Simulation summary

compound, space group, case, theory, remark, result, observed
NaMgAsO4, I-4, -, PBEsol, -, calculated widest gap near the Fermi level 3.893 eV; calculated gap between filled and empty levels 3.893 eV, -
Pb7STe6, P-1, -, HSE06, -, calculated widest gap near the Fermi level 1.075 eV; calculated gap between filled and empty levels 1.075 eV, -
Cd3Zn2S3Te2, Cm, "Cd-site Hg (site 2 of 3), 1 out of 9", GW (G0W0 from HSE06), -, calculated widest gap near the Fermi level 1.595 eV; calculated gap between filled and empty levels 1.595 eV, -
CsCaSbCl6, P312, "Sb-site Pb, 25% Pb substitution", HSE06, -, calculated widest gap near the Fermi level 3.581 eV; calculated gap between filled and empty levels 0.888 eV; net spin moment of the cell 1 μB; largest spin moment on one atom 0.222 μB, -
SrCa2TeO6, R-3, -, DD-RSH-CAM, -, calculated widest gap near the Fermi level 7.240 eV; calculated gap between filled and empty levels 7.240 eV, -
Ge2Bi2Te5, R3m, -, rVV10, -, calculated widest gap near the Fermi level 0.259 eV; calculated gap between filled and empty levels 0.259 eV, -
CsLaSTe, R3m, -, r²SCAN+rVV10, -, calculated widest gap near the Fermi level 1.886 eV; calculated gap between filled and empty levels 1.886 eV, -
chalcopyrite CdSiAs2, I-42d, -, HSE06, -, calculated widest gap near the Fermi level 1.480 eV; calculated gap between filled and empty levels 1.480 eV, "band gap 1.55 eV (chalcopyrite, at Γ)"
Zr2Pd2InSb, I-42d, "Ir substituting for Pd, 1 in 8", PBEsol, -, calculated widest gap near the Fermi level 0.540 eV; calculated gap between filled and empty levels 0.000 eV, -
Sr3Bi2, R-3, -, B1WC, -, calculated widest gap near the Fermi level 0.529 eV; calculated gap between filled and empty levels 0.529 eV, -
MgZn3Sn2O8, C2/m, -, HSE06, -, calculated widest gap near the Fermi level 3.079 eV; calculated gap between filled and empty levels 3.079 eV, -
Na2LaTlI6, R3, "neutral I monovacancy (site 2 of 2), 30-atom simulation cell", MS2, -, calculated widest gap near the Fermi level 2.302 eV; calculated gap between filled and empty levels 0.775 eV, -
pyrochlore Tl2Pt2O7, -, -, HSE06, -, calculated widest gap near the Fermi level 1.933 eV; calculated gap between filled and empty levels 1.933 eV, -
NiTiO3, R3c, "O-site N, 1 out of 24", DD-r²SCANH, not the ground state; doubtful, calculated widest gap near the Fermi level 1.446 eV, -
HgZn2Se2Te, P3m1, -, HSE06, -, calculated widest gap near the Fermi level 0.922 eV; calculated gap between filled and empty levels 0.922 eV, -
elpasolite Cs2NaBiCl6, -, -, r²SCANh, -, calculated widest gap near the Fermi level 4.780 eV; calculated gap between filled and empty levels 4.780 eV, "optical gap 3.1 eV (powder, diffuse reflectance)"
InGa3P3Sb, Pm, "In-site Si, 1 out of 4", HSE06, -, calculated widest gap near the Fermi level 0.602 eV; calculated gap between filled and empty levels 0.000 eV, -
InGa3Al4P8, P1, "Ga-site Si (site 2 of 3), 1 out of 6", HSE06, -, calculated widest gap near the Fermi level 1.845 eV; calculated gap between filled and empty levels 0.000 eV, -
LiTl4F5, I4/m, "F-site O (2-fold site), 1 out of 15", HSE03, -, calculated widest gap near the Fermi level 2.696 eV; calculated gap between filled and empty levels 0.000 eV, -
half-Heusler TiIrAs, -, "As-site Ge, 1 out of 16", HSE06, -, calculated widest gap near the Fermi level 1.582 eV; calculated gap between filled and empty levels 0.000 eV, -
BaIrSbO6, P312, -, HSE06, -, calculated widest gap near the Fermi level 2.018 eV; calculated gap between filled and empty levels 1.458 eV; largest spin moment on one atom 1.227 μB, -
CrF5, Pbcm, "F-site Cl (site 3 of 4), 1 out of 20", B1WC, doubtful, calculated widest gap near the Fermi level 1.984 eV, -
Ba2WO5, Pnma, "W-site Sn, 1 out of 4", HSE06, -, calculated widest gap near the Fermi level 2.615 eV; calculated gap between filled and empty levels 0.029 eV; net spin moment of the cell 2 μB; largest spin moment on one atom 0.591 μB, "undoped Ba2WO5 (Pnma): band gap 3.9 eV (powder, UV-vis diffuse reflectance)"
K2P2O5F2, C2/c, "neutral interstitial Cu, 44-atom simulation cell", r2SCAN, -, calculated widest gap near the Fermi level 2.697 eV; calculated gap between filled and empty levels 0.000 eV, -